Simulation summary

Sc2GaAlN4 (I-4) by DSH => computed bandgap energy 4.6 eV
tetragonal AuCu2Al (P4/mmm, No. 123) by PET-OMAD-S (machine-learned potential) => atomic volume 13 Å³ per atom
Mo2WCo3AlGe2 (Pm) by HSE03 => density of states within about 0.2 eV of the Fermi energy 0.626 states/eV per atom
LaAu4In2 (I4/mmm) by GGA-PBEsol => density of states within about 0.2 eV of the Fermi energy 0.305 states/eV per atom
FeNi9Cu2 (P4/mmm) by BLYP => net magnetic moment μ 0.6 μ_B/atom
tetragonal MgZnSiAl2 (I4mm, No. 107), +3% [110] uniaxial strain, lateral dimensions fixed by HSE => density of states within about 0.2 eV of the Fermi energy 0.282 states/eV per atom
trigonal PtNiCu2Al6 (P3m1, No. 156), (0001) plane strained biaxially by +1% by revTPSS => density of states within about 0.2 eV of the Fermi energy 0.195 states/eV per atom
Pd4Ag3Sn2 (C2/m) by HSE => density of states within about 0.2 eV of the Fermi energy 0.259 states/eV per atom
orthorhombic C6H10N2O4 (Ibam, No. 72), at a pressure of 1.5 GPa by r²SCAN+D3(BJ) => atomic volume 7 Å³ per atom [lab value: C6H10N2O4 (Ibam) at ambient pressure: volume = 8.17 Å³/atom (293 K, diffraction)]
Ba2CoPtN (P4/mmm), at 6 GPa by HISS => net magnetic moment μ 0.0 μ_B/atom
tetragonal MnPt3 (P4/mmm, No. 123), +2.4% biaxial strain in (001), no Poisson relaxation by GGA-PBEsol => average nearest-neighbor distance 2.707 Å, shortest Pt–neighbor distance in the first coordination shell 2.674 Å, longest Pt bond length in the first coordination shell 2.840 Å
monoclinic NbPtS4 (P2/m, No. 10) by optB88-vdW => density of states within about 0.2 eV of the Fermi energy 0.618 states/eV per atom
rhombohedral Ni5AgSn2 (R3m, No. 160), at a pressure of 2 GPa by r²SCAN => lattice parameter a 4.229 Å, unit-cell parameter c 20.88 Å, volumetric mass density 9.841 g/cm³, average nearest-neighbor distance 2.516 Å, mean distance d_avg of the 8 nearest atoms from the Ag site 2.664 Å
monoclinic ScOI (C2/m, No. 12), (100) plane strained biaxially by -1% by HSE06+D3 => computed bandgap energy 3.1 eV
rhombohedral AgPt7 (R-3m, No. 166) by r²SCAN => lattice parameter a 2.778 Å, unit-cell parameter c 55.73 Å, volumetric mass density 19.71 g/cm³, average nearest-neighbor distance 2.778 Å, shortest Pt–neighbor distance in the first coordination shell 2.778 Å, longest Pt bond length in the first coordination shell 2.872 Å
OsS2 (Pnnm), on the lattice of FeS2 by PBE0 => computed bandgap energy 1.8 eV [lab value: unstrained OsS2 (Pa-3): optical gap = 2.0 eV (300 K, direct)]
tetragonal ordered Cd0.5Zn0.5S (P-4m2, No. 115), (110) plane strained biaxially by -0.8% by vdW-DF-cx => atomic volume 22 Å³ per atom
monoclinic Cu4LiAl (C2/m, No. 12), +2% [001] uniaxial strain, lateral dimensions fixed by HSE => density of states within about 0.2 eV of the Fermi energy 0.243 states/eV per atom
monoclinic C6H4BrNO (P2_1, No. 4) by rVV10 => softest optical mode frequency at q = 0 (negative if unstable) 31.80 cm^-1
trigonal Ca3FeNb2O9 (P-3m1, No. 164) by PET-OMat-S (machine-learned potential) => softest optical mode frequency at q = 0 (negative if unstable) -170.9 cm^-1
21H-SiC (P3m1, No. 156), (0001) plane strained biaxially by -1% by r²SCAN => strain energy per atom 4.119 meV per atom, average in-plane stress (σ_xx + σ_yy)/2 (tensile > 0) -6.513 GPa
tetragonal ordered Cs0.5Rb1.5PdH4 (P-4, No. 81), at a pressure of 4 GPa by HLE17 => electron band mass 1.20 mₑ
orthorhombic Nb4Ag (Fmmm, No. 69) by MACE-MPA-0 (machine-learned potential) => shear modulus (VRH average) 45.86 GPa, Hill-averaged Young's modulus 126.1 GPa, Poisson's ratio (Voigt–Reuss–Hill average) 0.374, polycrystalline longitudinal sound velocity 5.098 km s⁻¹, v_t (polycrystal) 2.284 km s⁻¹, θ_D from the mean sound velocity 292.1 K
cubic Cr7Ge (Pm-3, No. 200), (111) plane strained biaxially by +2% by r²SCAN+SOC => density of states within about 0.2 eV of the Fermi energy 0.771 states/eV per atom